Computed values

cubic zirconium(IV) carbide / WC / compression modulus: 238 GPa [lab value: bulk modulus = 223.1 GPa]
TaN in P63/mmc / LDA / compression modulus: 384 GPa [lab value: TaN (phase not stated): bulk modulus = 288 GPa]
orthorhombic Sn₂GeSiO₈ in Pmmm, #47 / BLYP / compression modulus: 156 GPa
wurtzite lithium bromide / r2SCAN / compression modulus: 21 GPa [lab value: LiBr (NaCl structure, Fm-3m): bulk modulus = 23.8 GPa (298 K, adiabatic)]
HfSSe in P-3m1 / r2SCAN+D3(BJ) / compression modulus: 37 GPa
tetragonal RuCaO₂Se in P4/mmm, #123 / SevenNet-l3i5 (machine-learned potential) / compression modulus: 102 GPa
Si8C7Ge in Pm / PET-OMAD-S (machine-learned potential) / compression modulus: 184 GPa
NbWO4 in I-4m2 / PET-MAD-S 1.6 (machine-learned potential) / compression modulus: 199 GPa
tetragonal Pt₆FeMn in P4/mmm, #123 / MACE-MPA-0 (machine-learned potential) / compression modulus: 238 GPa
rhombohedral lanthanum oxide fluoride in R3̄m, #166 / PET-OMAD-S+D3(BJ) (machine-learned potential) / compression modulus: 119 GPa
trigonal In₂Pd₂AuNi in P3m1, #156 / SevenNet-0 (machine-learned potential) / compression modulus: 126 GPa
tetragonal ordered Cs₀.₅Na₀.₅Au in P4/mmm, #123 / PET-OMat-S (machine-learned potential) / compression modulus: 16 GPa
GeSi4C5 in I-4m2, on the lattice of PbSi4C5 / PBEsol / compression modulus: 147 GPa
cubic Al₃S₄ in Fd3̄m, #227 / PET-MAD-S 1.6 (machine-learned potential) / compression modulus: 83 GPa
cubic titanium(IV) carbide in Fm3̄m, #225, on the lattice of VC / PBE / compression modulus: 403 GPa [lab value: unstrained TiC (NaCl structure, Fm-3m): bulk modulus = 242 GPa (from elastic constants)]
GeSi3C3Sn in P3m1 / MACE-MPA-0 (machine-learned potential) (remark: doubtful: it relaxed to a cell whose proportions differ from the given one's by over 8%) / compression modulus: 117 GPa
trigonal Ti₃PbBa₂O₉ in P3̄m1, #164 / MACE-MPA-0+D3(BJ) (machine-learned potential) / compression modulus: 180 GPa
trigonal GaIn₂NAs₂ in P3m1, #156 / MACE-MPA-0 (machine-learned potential) / compression modulus: 65 GPa
MnFe3B4 in Pm / MACE-MPA-0 (machine-learned potential) / compression modulus: 221 GPa
trigonal magnesium silicon nitride in P3m1, #156 / PET-OMat-S (machine-learned potential) / compression modulus: 145 GPa [lab value: MgSiN2 (Pna21): bulk modulus = 184 GPa (powder)]
CuAuSn8 in C222 / SevenNet-0 (machine-learned potential) / compression modulus: 48 GPa
B1 zinc monoxide / LDA / compression modulus: 208 GPa [lab value: bulk modulus = 194 GPa (powder, 300 K, high-pressure X-ray diffraction)]
tetragonal TaBaPO₂ in P4/mmm, #123 / MACE-MPA-0 (machine-learned potential) / compression modulus: 118 GPa
rhombohedral Zr₃Si₃N₈ in R3, #146 / PET-OMat-S (machine-learned potential) / compression modulus: 147 GPa
monoclinic Li₂NaF₃ in P2₁/m, #11 / SevenNet-l3i5 (machine-learned potential) / compression modulus: 45 GPa
Ba2InTaO6 in P4/mmm / PBE / compression modulus: 136 GPa
InAuSb2 in P-4m2 / r2SCAN / compression modulus: 53 GPa
tetragonal MnHfP in P4/nmm, #129 / PET-OMat-S (machine-learned potential) / compression modulus: 194 GPa
orthorhombic InCd₂AgS₄ in Pmn2₁, #31 / PET-MAD-S 1.6 (machine-learned potential) / compression modulus: 58 GPa
monoclinic GaAgSeTe in Cc, #9 / MACE-MPA-0 (machine-learned potential) / compression modulus: 40 GPa
B2 ZnAu / PBE / compression modulus: 119 GPa [lab value: bulk modulus = 138.4 GPa (single crystal, from measured elastic constants)]
bcc elemental iron / PBE / compression modulus: 200 GPa [lab value: bulk modulus = 168 GPa]